[LDA] triclinic GaZn2Se3Br (space group P1): calculated band gap Eg = 1.60 eV
[r2SCAN] rutile-type nickel fluoride: magnetic moment = 0.00 Bohr magnetons per atom
[PBE] orthorhombic SnBa (space group Cmcm): atomic volume = 40.2 Å^3/atom; vs measured: volume = 38.53 Å³/atom (diffraction)
[PBEsol] Si: the Si(001) surface with 1 Al and 3 N added, structure bf1e60: energy change from the start = 0.64 eV